{"formula": "Zr3TiC4", "sg": "Pm-3m", "xc": "PBEsol", "volume per atom [Å^3/atom]": 12.1}
{"formula": "RhIrAgCu", "sg": "P3m1", "xc": "revPBE", "volume per atom [Å^3/atom]": 14.9}
{"formula": "zinc-blende BAs", "case": "+1.2% (001) biaxial strain", "observed": "unstrained BAs (F-43m): volume = 13.63 Å³/atom (diffraction)", "xc": "GFN1-xTB (tight binding)", "volume per atom [Å^3/atom]": 13.3}
{"formula": "2H-SnS2", "sg": "P-3m1", "xc": "PBE+D3", "volume per atom [Å^3/atom]": 23.4}
{"formula": "CdZnSe2", "sg": "R3m", "xc": "PBEsol", "volume per atom [Å^3/atom]": 25.2}
{"formula": "A15 V3Ir", "sg": "Pm-3n", "observed": "volume = 13.70 Å³/atom (diffraction)", "xc": "BLYP", "volume per atom [Å^3/atom]": 14.2}
{"formula": "rhombohedral YOF", "sg": "R-3m", "observed": "volume = 13.10 Å³/atom (diffraction)", "xc": "PET-MAD-S 1.6 (machine-learned potential)", "volume per atom [Å^3/atom]": 13.2}
{"formula": "CuLaO2", "sg": "C2/m", "observed": "CuLaO2 (R-3m): volume = 18.10 Å³/atom (diffraction)", "xc": "SevenNet-l3i5 (machine-learned potential)", "volume per atom [Å^3/atom]": 18.3}
{"formula": "CaNi2P2", "sg": "I4/mmm", "xc": "LDA", "volume per atom [Å^3/atom]": 13.4}
{"formula": "Ge2SiC", "sg": "P-4m2", "case": "-3% (001) biaxial strain", "xc": "r2SCAN", "volume per atom [Å^3/atom]": 15.7}
{"formula": "K2Te", "sg": "Fm-3m", "observed": "volume = 45.15 Å³/atom (diffraction)", "xc": "r2SCAN", "volume per atom [Å^3/atom]": 45.7}
{"formula": "In4P3Bi", "sg": "I-42m", "xc": "LDA", "volume per atom [Å^3/atom]": 27.1}
{"formula": "Zr2NbCN2", "sg": "I4mm", "xc": "PET-OMAD-S (machine-learned potential)", "volume per atom [Å^3/atom]": 11.6}
{"formula": "cubic BN", "case": "at a pressure of 8 GPa", "observed": "BN (F-43m) at ambient pressure: volume = 5.91 Å³/atom (diffraction)", "xc": "PBE", "volume per atom [Å^3/atom]": 5.8}
{"formula": "InBN2", "sg": "P-4m2", "case": "-3% biaxial strain in the (001) plane", "xc": "r2SCAN", "volume per atom [Å^3/atom]": 9.6}
{"formula": "Pt2Ga3", "sg": "P-3m1", "observed": "volume = 15.95 Å³/atom (diffraction)", "xc": "PBE", "volume per atom [Å^3/atom]": 17.0}
{"formula": "zinc-blende ZnSe", "sg": "F-43m", "case": "+2.25% biaxial strain in the (001) plane", "observed": "unstrained ZnSe (F-43m): volume = 22.76 Å³/atom (diffraction)", "xc": "PBEsol", "volume per atom [Å^3/atom]": 22.7}
{"formula": "Au", "observed": "volume = 16.96 Å³/atom (diffraction)", "xc": "r2SCAN", "volume per atom [Å^3/atom]": 17.5}
{"formula": "alpha-Sn", "sg": "Fd-3m", "observed": "volume = 34.19 Å³/atom (diffraction)", "xc": "r2SCAN", "volume per atom [Å^3/atom]": 35.4}
{"formula": "Au5Ag", "sg": "R32", "xc": "PBEsol", "volume per atom [Å^3/atom]": 17.0}
{"formula": "zinc-blende CdTe", "sg": "F-43m", "case": "-1.5% biaxial strain in the (001) plane", "observed": "unstrained CdTe (F-43m): volume = 34.01 Å³/atom (diffraction)", "xc": "PET-OMAD-S (machine-learned potential)", "volume per atom [Å^3/atom]": 33.9}
{"formula": "SnO2", "sg": "I-42d", "observed": "SnO2 (P42/mnm): volume = 11.92 Å³/atom (diffraction)", "xc": "RPBE", "volume per atom [Å^3/atom]": 22.9}
{"formula": "AlN", "observed": "volume = 10.43 Å³/atom (diffraction)", "xc": "rSCAN", "volume per atom [Å^3/atom]": 10.3}
{"formula": "GeSiC2", "sg": "R3m", "case": "-1.2% (11-20) biaxial strain", "xc": "PBEsol", "volume per atom [Å^3/atom]": 11.3}